Calculated properties

Cd6Se5Te (space group R3), +2% uniaxial strain along [0001] / r2SCAN+D3(BJ) / directional harmonic mean hole mass ⟨1/mh*⟩⁻¹: 0.265 m₀
cinnabar CdTe (space group P3121) / DFT (PBEsol) (remark: without LO-TO splitting) / highest Γ-point phonon frequency: 170 cm⁻¹ [measured: CdTe (F-43m): highest zone-centre phonon 141 cm⁻¹ (Raman scattering)]
ordered GaTe0.5Se0.5 (space group R3m) / PBE+D3(BJ) (remark: doubtful) / density: 5.269 g/cc / lattice constant c: 24.33 Å
MoSiO4 (space group Cmmm), on the lattice of MoGeO4 / DFT (PBE) / net magnetic moment μ: 0.00 μB/atom
ordered GaP0.8As0.2 (space group R3m), +1.6% uniaxial strain along [1-100] / revPBE+D3(BJ) / calculated band gap Eg: 1.21 eV [measured: unstrained GaP0.8As0.2 (alloy, F-43m): band gap 2.2 eV (300 K)]
hafnium titanium vanadium nitride HfTiVN3 (space group P-3m1), P-3m1 order with 33% unlike pairs / r2SCAN+rVV10 (remark: doubtful: it includes the strain energy of another functional's geometry) / formation enthalpy: -1.76 eV per atom
molybdenum niobium titanium oxide MoNbTi2O8 (space group C2/m), -1% biaxial strain in the (010) plane / SevenNet-0 (machine-learned potential) / elastic strain energy: 2.075 meV/atom / direction-averaged in-plane stress σip (positive for tension): -2.891 GPa
MoAg6 intermetallic (space group Fm-3m), -0.5% uniaxial strain along [111] / EAM (force field) / elastic strain energy: 0.185 meV/atom / uniaxial stress (tension positive): -0.623 GPa